Calculated properties

| formula | space group | case | method | remark | result | experiment |
|---|---|---|---|---|---|---|
| Al1 Ga1 N4 Sc2 | #123 | - | PBEsol | without LO-TO splitting | highest zone-center phonon 723 cm⁻¹ | - |
| B1 Co1 La1 N1 | #129 | - | PBEsol | - | formation energy -1.04 eV per atom | - |
| Cd1 Mg1 O4 Zn2 | #65 | shear strain of +2.25% between the [010] and [001] directions | PBEsol | - | lowest optical phonon at the zone centre (negative if imaginary) -66.00 cm⁻¹ | - |
| tungstic oxide | #129 | shear strain of +1.5% between the [001] and [110] directions | optB88-vdW | - | lowest optical phonon at the zone centre (negative if imaginary) -210.6 cm⁻¹ | - |
| WC-type tantalum monocarbide | #187 | shear strain of +2.25% between the [11$\bar{2}$0] and [1$\bar{1}$00] directions | PET-OMat-S (machine-learned potential) | - | lowest optical phonon at the zone centre (negative if imaginary) 412.4 cm⁻¹ | - |
| Sb2O5 | Fdd2 | +2% biaxial strain in the (001) plane, other dimensions held | PBEsol | without LO-TO splitting | highest zone-center phonon 812 cm⁻¹ | - |
| Sr2Mn3As2O2 | I-4m2 | - | HISS | doubtful | calculated band gap 0.37 eV | - |
| Ba1 Ni2 Si2 Sr1 | #99 | - | PBEsol | - | elastic constant C33 26.23 GPa; elastic constant C44 12.71 GPa; Drude plasma energy (mean over directions) 3.794 eV; Drude plasma energy (in the basal plane) 4.316 eV; Drude plasma energy (along c) 2.435 eV; resistivity times mean free path, ρλ (mean over directions) 16.27 10⁻¹⁶ Ω m² | - |
| Ba2Mg3Ge | R-3m | - | HISS | without LO-TO splitting | highest zone-center phonon 274 cm⁻¹ | - |
| KAuP2 | Cm | - | MACE-MPA-0 (machine-learned potential) | - | bulk modulus 31 GPa | - |
| Al5N4As | I-4m2 | - | LDA | - | calculated band gap 0.00 eV | - |
| P1 Se2 Y3 | #164 | - | HSE06 | - | density of states within about 0.2 eV of the Fermi level 0.327 states/eV per atom | - |
| Pt1 Rh1 Ta1 Zn1 | #119 | - | LDA | - | density of states within about 0.2 eV of the Fermi level 0.340 states/eV per atom; mean Fermi velocity 3.317 10⁵ m/s | - |
| Hf1 N2 Y2 | #12 | - | HSE06+D3(BJ) | - | calculated band gap 0.00 eV | - |
| AlGa3P2Sb2 | C2 | -2% biaxial strain in the (100) plane | LDA | - | volume 23.0 Å³ per atom | - |
| Ag4 Cu1 Si1 | #123 | - | AM05 | - | volume 17.5 Å³ per atom | - |
| Nb5Mn | Cmmm | - | r²SCAN+rVV10 | - | volume 16.6 Å³ per atom | - |
| VTaNb | I4mm | - | r2SCAN | - | phonon-limited resistivity at 300 K 33.9 μΩ cm | - |
| Cu1 Lu1 O2 | #194 | - | PBEsol | - | electron effective mass 0.65 electron masses | - |
| Al3 Ga3 Mo2 Ni4 | #139 | - | PBEsol | - | elastic constant C33 214.8 GPa; elastic constant C44 111.7 GPa; Poisson's ratio (Hill average) 0.349; longitudinal speed of sound in a polycrystal 5.837 km/s; transverse speed of sound in a polycrystal 2.814 km/s; elastic Debye temperature 402.8 K | - |
| In3Ga2Bi5 | R3m | - | HSE06 | - | volume 35.9 Å³ per atom | - |
| Au3 Hf2 Rh1 | #99 | - | r2SCAN | - | formation energy -0.71 eV per atom | - |
| Fr2AgAsCl6 | Fm-3m | -2.4% biaxial strain in the (001) plane | r2SCAN | - | density 4.934 g/cm³; mean distance to the nearest neighbour 2.743 Å; shortest distance from Ag to its first shell of neighbours 2.628 Å; longest distance from Ag to its first shell of neighbours 2.863 Å; strain normal to the (001) plane 2.553 % | - |
| Br2 Cl2 Hg1 K2 | #12 | - | PET-OMat-S+D3(BJ) (machine-learned potential) | - | volume 31.3 Å³ per atom | - |
| MoNi4 | I4/m | -3% biaxial strain in the (001) plane | SevenNet-0 (machine-learned potential) | - | lowest optical phonon at the zone centre (negative if imaginary) 171.6 cm⁻¹ | - |
| rutile stannic oxide | #136 | +0.8% [110] uniaxial strain | LAK | - | volume 12.3 Å³ per atom | unstrained SnO2 (P42/mnm): volume 11.91 Å³/atom (diffraction) |
| half-Heusler TiPtGe | - | - | PBEsol | - | volume 17.2 Å³ per atom | - |
| Ge1 Mg1 Rb2 Te4 | #121 | biaxially strained by +1.6% in the (100) plane, cell otherwise fixed | r2SCAN | doubtful | mean electronic relative permittivity 5.522; long-wavelength refractive index (mean over directions) 2.350 | - |
| Ir2 Mg1 Ta1 | #123 | - | SevenNet-l3i5 (machine-learned potential) | - | volume 16.4 Å³ per atom | - |
| Fe6 Ge1 Tl1 | #123 | - | r²SCAN+rVV10 | - | formation energy 0.14 eV per atom | - |
| CuAlSe2 | R3m | - | rev-vdW-DF2 | doubtful: it includes the strain energy of another functional's geometry | formation energy -0.54 eV per atom | - |
| eta-Ti$_3$N$_2$ | #166 | - | PET-OMat-S (machine-learned potential) | - | shear modulus (Hill average) 88.71 GPa; Young's modulus (Hill average) 230.3 GPa; elastic constant C11 365.5 GPa; elastic constant C12 87.01 GPa; elastic constant C13 116.0 GPa; elastic constant C33 339.1 GPa | - |